r2SCAN+D3(BJ)-ATM predicts that the N(i)^{0} defect in Nb3W3Mo2 (Immm) (32 atoms/cell) has a density of states within about 0.4 eV of the Fermi level of 0.462 states/eV per atom.
r2SCAN+SOC predicts that the N(C) defect (next to 3 Hf and 1 Ta) in HfTaSi2C4 (P3m1) (25% N substitution) has a density of states within about 0.4 eV of the Fermi level of 0.227 states/eV per atom.
DFT-LDA predicts that the Ge(Al) defect in L10 TiAl (1/16 substitution) has a density of states within about 0.4 eV of the Fermi level of 0.865 states/eV per atom.
r2SCAN meta-GGA predicts that Mg2Pd3Bi (C2/m) has a density of states within about 0.4 eV of the Fermi level of 0.326 states/eV per atom.
SOGGA predicts that W substituting for Nb in Nb2Cr3Fe (R-3m) (1 in 8) has a density of states within about 0.4 eV of the Fermi level of 1.226 states/eV per atom, a spin polarisation near the Fermi level of 7.64 %, a net spin moment of the cell of 8.862 μB and a largest spin moment on one atom of 1.452 μB.
r2SCAN+rVV10 predicts that the Sb(Te) defect (site 1 of 4) in TaMoSe2Te2 (P3m1) (1/12 substitution) has a density of states within about 0.4 eV of the Fermi level of 0.479 states/eV per atom and a spin polarisation near the Fermi level of -10.75 %.
DFT (PBEsol) gives the Pt(Ga) defect in MAX-phase Ta2GaC (1/8 substitution) a density of states within about 0.4 eV of the Fermi level of 0.356 states/eV per atom.
r2SCAN meta-GGA gives MoAl2Cu3 (C2) a density of states within about 0.4 eV of the Fermi level of 0.577 states/eV per atom.
HSE06 hybrid DFT gives D019 Fe3Sn (P6_3/mmc) a density of states within about 0.4 eV of the Fermi level of 0.344 states/eV per atom, a spin polarisation near the Fermi level of -31.06 % and a largest spin moment on one atom of 3.023 μB. As measured, it has an ordered moment of 2.27 μB (single crystal, for Fe, 2 K, SQUID saturation magnetisation per Fe).
DFT (PBEsol) predicts that HfTi4MoN6 (C2/m) has a density of states within about 0.4 eV of the Fermi level of 0.399 states/eV per atom.
HSE06 hybrid DFT predicts that TiNbMo6 (P4/mmm) has a density of states within about 0.4 eV of the Fermi level of 0.526 states/eV per atom.
HSE12s gives HfSnS2 (R-3m) a density of states within about 0.4 eV of the Fermi level of 0.393 states/eV per atom.
DFT-LDA predicts that the Br(Au)^{0} defect in K2AuBr4 (P4/mmm) (28 atoms/cell) has a density of states within about 0.4 eV of the Fermi level of 0.332 states/eV per atom.
r2SCAN meta-GGA predicts that Ba3Nb2O7 (I4/mmm) has a density of states within about 0.4 eV of the Fermi level of 0.248 states/eV per atom.
DFT-LDA predicts that IrRh3Al12 (Imm2) has a density of states within about 0.4 eV of the Fermi level of 0.222 states/eV per atom.
HSE06 hybrid DFT predicts that MgCd2Sn2Se5 (Cm) has a density of states within about 0.4 eV of the Fermi level of 0.025 states/eV per atom.
HSE06 hybrid DFT predicts that Zn substituting for Pt in La2ScPt2 (P4/mbm) (1 in 12) has a density of states within about 0.4 eV of the Fermi level of 0.836 states/eV per atom.
DFT (PBEsol) predicts that the Va(Ta)^{0} defect (next to 5 Al, 7 Cu, 3 Ta and 1 W) in Ta3WCu4Al4 (Cm) (36 atoms/cell) has a density of states within about 0.4 eV of the Fermi level of 0.479 states/eV per atom.
r2SCAN meta-GGA predicts that ordered Ag3Ga0.5Al0.5 (P4/mmm) has a density of states within about 0.4 eV of the Fermi level of 0.280 states/eV per atom.
HSE06 hybrid DFT predicts that the Zn(Al)^{0} defect in Y2ZnAl (Fm-3m) (32 atoms/cell) has a density of states within about 0.4 eV of the Fermi level of 0.498 states/eV per atom.
rev-vdW-DF2 predicts that Nb4O5 (P42/nmc) has a density of states within about 0.4 eV of the Fermi level of 0.318 states/eV per atom.
rVV10 predicts that the Cs(K) defect in a sheet of KOsOCl4 (1/4 substitution) has a density of states within about 0.4 eV of the Fermi level of 0.580 states/eV per atom, a spin polarisation near the Fermi level of -24.64 % and a largest spin moment on one atom of 0.442 μB.
SG4 gives a neutral Rh-on-Ti antisite in MgTi2Rh3 (P4/mmm) (24-atom cell) a density of states within about 0.4 eV of the Fermi level of 0.628 states/eV per atom.
DFT (PBEsol) predicts that Cu9Co2Sb (P-3m1) (remark: not the ground state; doubtful) has a density of states within about 0.4 eV of the Fermi level of 0.790 states/eV per atom and an energy of mixing from Cu3Sb and Cu3Co in the Pm-3m structure of 23.85 meV/atom.